Computed values

wurtzite zinc sulfide in P6<sub>3</sub>mc
functional: BEEF-vdW
rigidity modulus μ of the isotropic aggregate: 32.2 GPa
isotropic Young's modulus: 83.1 GPa
ν (polycrystalline): 0.291
single-crystal elastic constant C11: 112 GPa
single-crystal elastic constant C12: 48.8 GPa
single-crystal elastic constant C13: 35.8 GPa
experiment: shear modulus = 33.3 GPa (single crystal), Young's modulus = 87.3 GPa (single crystal), Poisson's ratio = 0.31 (single crystal), C11 = 122 GPa (single crystal, ultrasonic), C12 = 59 GPa (single crystal, ultrasonic), C13 = 45 GPa (wurtzite (2H), single crystal, 298 K)

niobium nitride (NbN) in Fm-3m
functional: LAK
rigidity modulus μ of the isotropic aggregate: 125 GPa
isotropic Young's modulus: 329 GPa
ν (polycrystalline): 0.318
single-crystal elastic constant C11: 652 GPa
single-crystal elastic constant C12: 126 GPa
single-crystal elastic constant C13: 126 GPa
experiment: shear modulus = 165 GPa (Voigt average of elastic constants measured by neutron scattering), Young's modulus = 400 GPa (sound velocity), Poisson's ratio = 0.26 (sound velocity), C11 = 608 GPa (295 K, neutron scattering), C12 = 134 GPa (295 K, neutron scattering)

cubic perovskite potassium magnesium fluoride
functional: vdW-DF2
rigidity modulus μ of the isotropic aggregate: 45.3 GPa
isotropic Young's modulus: 112 GPa
ν (polycrystalline): 0.237
single-crystal elastic constant C11: 130 GPa
single-crystal elastic constant C12: 41.4 GPa
single-crystal elastic constant C13: 41.4 GPa
experiment: shear modulus = 47 GPa (cubic perovskite), Poisson's ratio = 0.233 (cubic perovskite, 293 K, Hill average of single-crystal elastic constants, ultrasonic pulse), C11 = 138 GPa, C12 = 44.1 GPa (298 K, ultrasonic pulse superposition)

rocksalt europium telluride
functional: r2SCAN+D4
rigidity modulus μ of the isotropic aggregate: 26.0 GPa
isotropic Young's modulus: 63.0 GPa
ν (polycrystalline): 0.211
single-crystal elastic constant C11: 98.3 GPa
single-crystal elastic constant C12: 5.4 GPa
single-crystal elastic constant C13: 5.4 GPa
experiment: C11 = 93.6 GPa (77.6 K), C12 = 6.7 GPa (single crystal, 77.6 K, ultrasonic velocities)

iodargyrite (silver iodide)
functional: HSE06 hybrid DFT
rigidity modulus μ of the isotropic aggregate: 5.69 GPa
isotropic Young's modulus: 15.9 GPa
ν (polycrystalline): 0.396
single-crystal elastic constant C11: 33.3 GPa
single-crystal elastic constant C12: 22.6 GPa
single-crystal elastic constant C13: 20.1 GPa
experiment: shear modulus = 4.39 GPa (wurtzite, 298 K, Hill average of measured single-crystal constants, ultrasonic pulse), Young's modulus = 12 GPa (β), Poisson's ratio = 0.4 (β), C11 = 29.3 GPa (295 K), C12 = 21.3 GPa (β, single crystal, 298 K, constant electric field), C13 = 19.6 GPa (β, single crystal, 298 K, constant electric field)

B2 iron monoaluminide
functional: optB86b-vdW
rigidity modulus μ of the isotropic aggregate: 103 GPa
isotropic Young's modulus: 261 GPa
ν (polycrystalline): 0.264
single-crystal elastic constant C11: 268 GPa
single-crystal elastic constant C12: 142 GPa
single-crystal elastic constant C13: 142 GPa
experiment: Young's modulus = 263 GPa (ordered bcc)

potassium tetracyanocadmate (K<sub>2</sub>Cd(CN)<sub>4</sub>) in Fd-3m
functional: B3LYP
rigidity modulus μ of the isotropic aggregate: 3.80 GPa
isotropic Young's modulus: 10.5 GPa
ν (polycrystalline): 0.382
single-crystal elastic constant C11: 20.9 GPa
single-crystal elastic constant C12: 11.7 GPa
single-crystal elastic constant C13: 11.7 GPa

orthorhombic chromium arsenide
functional: optB88-vdW
rigidity modulus μ of the isotropic aggregate: 66.5 GPa
isotropic Young's modulus: 158 GPa
ν (polycrystalline): 0.189
single-crystal elastic constant C11: 151 GPa
single-crystal elastic constant C12: 56.1 GPa
single-crystal elastic constant C13: 58.1 GPa

MnP-type nickel monosilicide
functional: PBE+D3
rigidity modulus μ of the isotropic aggregate: 85.6 GPa
isotropic Young's modulus: 221 GPa
ν (polycrystalline): 0.291
single-crystal elastic constant C11: 286 GPa
single-crystal elastic constant C12: 174 GPa
single-crystal elastic constant C13: 90.0 GPa
experiment: NiSi (Pnma): Young's modulus = 132 GPa (average for polycrystalline thin film)

chalcopyrite zinc germanium arsenide in I-42d
functional: RPBE
rigidity modulus μ of the isotropic aggregate: 35.6 GPa
isotropic Young's modulus: 87.5 GPa
ν (polycrystalline): 0.229
single-crystal elastic constant C11: 86.9 GPa
single-crystal elastic constant C12: 36.6 GPa
single-crystal elastic constant C13: 37.5 GPa

wulfenite (lead molybdate)
functional: optB88-vdW
rigidity modulus μ of the isotropic aggregate: 26.7 GPa
isotropic Young's modulus: 71.4 GPa
ν (polycrystalline): 0.337
single-crystal elastic constant C11: 111 GPa
single-crystal elastic constant C12: 67.2 GPa
single-crystal elastic constant C13: 52.7 GPa
experiment: shear modulus = 24.5 GPa (wulfenite, single crystal, 298 K, isotropic average), Young's modulus = 66 GPa, Poisson's ratio = 0.342 (298 K, Hill average from single-crystal elastic constants, ultrasonic pulse), C11 = 109.2 GPa (experiment of Coquin 1971), C12 = 68.3 GPa (experiment of Coquin 1971), C13 = 52 GPa (single crystal)

Bi₂ZnB₂O₇ (bismuth zinc oxyborate) in Pba2
functional: revPBE
rigidity modulus μ of the isotropic aggregate: 41.6 GPa
isotropic Young's modulus: 105 GPa
ν (polycrystalline): 0.269
single-crystal elastic constant C11: 139 GPa
single-crystal elastic constant C12: 42.0 GPa
single-crystal elastic constant C13: 49.0 GPa

cubic potassium niobate
functional: optB86b-vdW
rigidity modulus μ of the isotropic aggregate: 119 GPa
isotropic Young's modulus: 294 GPa
ν (polycrystalline): 0.236
single-crystal elastic constant C11: 407 GPa
single-crystal elastic constant C12: 74.7 GPa
single-crystal elastic constant C13: 74.7 GPa
experiment: C11 = 255 GPa (cubic, high-temperature cubic phase), C12 = 80 GPa (cubic, high-temperature cubic phase)

lead fluoride (PbF<sub>2</sub>) in Fm-3m
functional: DFT-LDA
rigidity modulus μ of the isotropic aggregate: 25.4 GPa
isotropic Young's modulus: 69.5 GPa
ν (polycrystalline): 0.368
single-crystal elastic constant C11: 124 GPa
single-crystal elastic constant C12: 70.0 GPa
single-crystal elastic constant C13: 70.0 GPa
experiment: shear modulus = 22.7 GPa (β), Young's modulus = 60.6 GPa (β), Poisson's ratio = 0.333 (fluorite, single crystal, 300 K, Hill average of single-crystal constants, ultrasonic pulse), C11 = 88.8 GPa (fluorite, single crystal), C12 = 47.2 GPa (fluorite, single crystal)

wakefieldite (cerium vanadate)
functional: revPBE
rigidity modulus μ of the isotropic aggregate: 37.6 GPa
isotropic Young's modulus: 98.1 GPa
ν (polycrystalline): 0.304
single-crystal elastic constant C11: 148 GPa
single-crystal elastic constant C12: 14.8 GPa
single-crystal elastic constant C13: 54.8 GPa

ReB4 in P63/mmc
functional: DFT (PBE)
rigidity modulus μ of the isotropic aggregate: 223 GPa
isotropic Young's modulus: 540 GPa
ν (polycrystalline): 0.210
single-crystal elastic constant C11: 568 GPa
single-crystal elastic constant C12: 125 GPa
single-crystal elastic constant C13: 121 GPa

cesium tetrachlorocuprate (Cs<sub>2</sub>CuCl<sub>4</sub>) in Pnma
functional: SCAN
rigidity modulus μ of the isotropic aggregate: 5.34 GPa
isotropic Young's modulus: 14.3 GPa
ν (polycrystalline): 0.339
single-crystal elastic constant C11: 25.1 GPa
single-crystal elastic constant C12: 7.2 GPa
single-crystal elastic constant C13: 11.7 GPa

chalcopyrite zinc silicon phosphide
functional: PBE0
rigidity modulus μ of the isotropic aggregate: 58.4 GPa
isotropic Young's modulus: 145 GPa
ν (polycrystalline): 0.241
single-crystal elastic constant C11: 148 GPa
single-crystal elastic constant C12: 62.1 GPa
single-crystal elastic constant C13: 68.3 GPa

K2Mg(CO3)2 in R-3m
functional: HSE06 hybrid DFT
rigidity modulus μ of the isotropic aggregate: 28.6 GPa
isotropic Young's modulus: 73.3 GPa
ν (polycrystalline): 0.280
single-crystal elastic constant C11: 162 GPa
single-crystal elastic constant C12: 52.3 GPa
single-crystal elastic constant C13: 23.8 GPa

alpha-quartz-type gallium arsenate in P3<sub>1</sub>21
functional: DFT (PBEsol)
rigidity modulus μ of the isotropic aggregate: 20.9 GPa
isotropic Young's modulus: 52.0 GPa
ν (polycrystalline): 0.247
single-crystal elastic constant C11: 49.9 GPa
single-crystal elastic constant C12: 20.3 GPa
single-crystal elastic constant C13: 22.0 GPa
experiment: C11 = 59.3 GPa (by Brillouin spectroscopy, on a single crystal), C12 = 21.1 GPa (single crystal, Brillouin spectroscopy)

AlTa<sub>4</sub>C<sub>3</sub> MAX phase
functional: r2SCAN meta-GGA
rigidity modulus μ of the isotropic aggregate: 159 GPa
isotropic Young's modulus: 393 GPa
ν (polycrystalline): 0.236
single-crystal elastic constant C11: 462 GPa
single-crystal elastic constant C12: 159 GPa
single-crystal elastic constant C13: 152 GPa
experiment: shear modulus = 132 GPa (β, 413 MAX phase), Young's modulus = 324 GPa (β, 413 MAX phase), Poisson's ratio = 0.23 (β)

thallium (Tl) in P6<sub>3</sub>/mmc
functional: vdW-DF3-opt2
rigidity modulus μ of the isotropic aggregate: 6.73 GPa
isotropic Young's modulus: 18.9 GPa
ν (polycrystalline): 0.403
single-crystal elastic constant C11: 38.4 GPa
single-crystal elastic constant C12: 30.2 GPa
single-crystal elastic constant C13: 25.3 GPa
experiment: shear modulus = 2.67 GPa, Young's modulus = 8 GPa (hcp), Poisson's ratio = 0.45 (α-Tl, hcp), C11 = 41.9 GPa (hexagonal, single crystal, 298 K), C12 = 35.4 GPa (hexagonal, single crystal, 298 K, adiabatic), C13 = 29 GPa (hexagonal, single crystal, 298 K, adiabatic)

AlB2-type vanadium diboride in P6/mmm
functional: DFT-LDA
rigidity modulus μ of the isotropic aggregate: 268 GPa
isotropic Young's modulus: 627 GPa
ν (polycrystalline): 0.169
single-crystal elastic constant C11: 743 GPa
single-crystal elastic constant C12: 134 GPa
single-crystal elastic constant C13: 144 GPa
experiment: Young's modulus = 510 GPa

zinc selenide (ZnSe)
functional: PBE0
rigidity modulus μ of the isotropic aggregate: 29.6 GPa
isotropic Young's modulus: 76.8 GPa
ν (polycrystalline): 0.296
single-crystal elastic constant C11: 87.6 GPa
single-crystal elastic constant C12: 50.4 GPa
single-crystal elastic constant C13: 50.4 GPa
experiment: shear modulus = 29.1 GPa, Young's modulus = 68.9 GPa, Poisson's ratio = 0.28 (sphalerite, CVD material), C11 = 81 GPa (298 K), C12 = 48.8 GPa (cubic, 293 K)